Calculated properties

trigonal Ca2SbF4 (P-3m1), compare: mixture; PBEsol; PBEsol band gap: 0.00 eV
tetragonal RbLi4F5 (I4_1/amd), compare: mixture; PBEsol; PBEsol band gap: 7.24 eV
orthorhombic TaCoGe (Pnma), compare: structure; PBEsol; PBEsol band gap: 0.00 eV
orthorhombic Lu3Ni2TaO9 (P2_12_12_1), compare: mixture; PBEsol; PBEsol band gap: 0.79 eV
Ni2GaAl (Fm-3m), compare: mixture; PBEsol; PBEsol band gap: 0.00 eV
CrBO3 (Pnma), compare: structure; PBEsol; PBEsol band gap: 0.99 eV
rhombohedral NaLuS2 (R-3m), compare: mixture; PBEsol; PBEsol band gap: 2.08 eV
orthorhombic ZnSiO3 (Cmme), compare: mixture; PBEsol; PBEsol band gap: 3.45 eV
trigonal Na2SO3 (P-3), compare: mixture; PBEsol; PBEsol band gap: 4.83 eV
Cs3Zr2Cl9 (R-3c), compare: mixture; PBEsol; PBEsol band gap: 0.47 eV
Y2BiAs (R-3m), compare: mixture; PBEsol; PBEsol band gap: 0.00 eV
hexagonal CeNiAl (P-62m), compare: mixture; PBEsol; PBEsol band gap: 0.00 eV
LiTl2LuF6 (Fm-3m), compare: mixture; PBEsol; PBEsol band gap: 4.18 eV
monoclinic Rb2Sc2SnSe5 (P2_1/m), compare: mixture; PBEsol; PBEsol band gap: 1.10 eV
LiF (P42/mnm), compare: structure; PBEsol; PBEsol band gap: 7.47 eV; vs measured: LiF (Fm-3m): band gap = 13.7 eV (single crystal, direct)
cubic PCl5 (P-43m), compare: elements; PBEsol; PBEsol band gap: 2.49 eV
hexagonal VWC2 (P6_3/mmc), compare: mixture; PBEsol; PBEsol band gap: 0.00 eV
tetragonal FeAl3 (P4_2/mnm), compare: mixture; PBEsol; PBEsol band gap: 0.06 eV
GdO(OH) (Pmn21), compare: structure; PBEsol; PBEsol band gap: 3.40 eV
orthorhombic Cu2MnO4 (Imma), compare: mixture; PBEsol; PBEsol band gap: 0.00 eV
tetragonal Mg5Ir2Pt (I4_1/amd), compare: mixture; PBEsol; PBEsol band gap: 0.00 eV
SrBe2CrN4 (P31c), compare: mixture; PBEsol; PBEsol band gap: 0.92 eV
monoclinic Ra(N3)2 (C2/c), compare: mixture; PBEsol; PBEsol band gap: 2.83 eV
orthorhombic MgAgSb (Cmcm), compare: mixture; PBEsol; PBEsol band gap: 0.00 eV; vs measured: MgAgSb (I-4c2): band gap = 0.16 eV (estimate from experiment)